HfNbCN (R3m), Zr on the Hf site, doped with 7.69% zirconium; r²SCAN; density of states within about 0.4 eV of the Fermi level: 0.308 states/eV per atom
(110) ordered Hf0.5Ti0.5O2 surface (I4_1md), 9.4 Å thick film; PBEsol; ionization energy: 7.60 eV
HfTiZr2O8 (P-42m); PBE; density: 6.744 g/cm³; mean distance to the nearest neighbour: 2.006 Å; lattice constant a: 5.086 Å; lattice constant c: 5.111 Å; mean distance from Hf to its 4 nearest neighbours: 2.131 Å; mean distance from Ti to its 4 nearest neighbours: 1.871 Å
Hf3InN4 (Pm-3m); TPSS; calculated band gap: 0.00 eV
D022 TiAl3 (I4/mmm), (100) surface, 7.6 Å film; RPBE; work function: 4.27 eV
CuInSTe (R3m), Ni substituting for Cu, 1 in 7; r²SCAN; lattice constant a: 4.180 Å; lattice constant c: 20.41 Å; mean distance from the doped site to its 4 nearest neighbours: 2.382 Å; change in volume per atom: -0.709 %
Co2TiSnO6 (R3); PBE; density: 5.715 g/cm³; mean distance to the nearest neighbour: 1.982 Å; lattice constant a: 5.213 Å; lattice constant c: 14.09 Å; mean distance from Ti to its 6 nearest neighbours: 2.013 Å; mean distance from Sn to its 6 nearest neighbours: 2.110 Å
(110) zinc-blende Si0.5Ge0.5 surface (F-43m), 5.9 Å layer with hydrogen surface passivation; PBEsol; ionization energy: 4.69 eV
zinc-blende CdTe (F-43m), (110) surface, 4.6 Å film; revPBE; calculated smallest direct gap: 2.318 eV; vs lab value: bulk CdTe (F-43m): band gap = 1.44 eV
ordered Ga0.75Al0.25N (Cm); GFN1-xTB (tight binding); volume: 12.8 Å³ per atom
orthorhombic Ta2NiSe5; PBE; density of states within about 0.4 eV of the Fermi level: 0.264 states/eV per atom
CuMnAs (P4/nmm); MACE-MPA-0 (machine-learned potential) (remark: not the ground state); volume: 14.7 Å³ per atom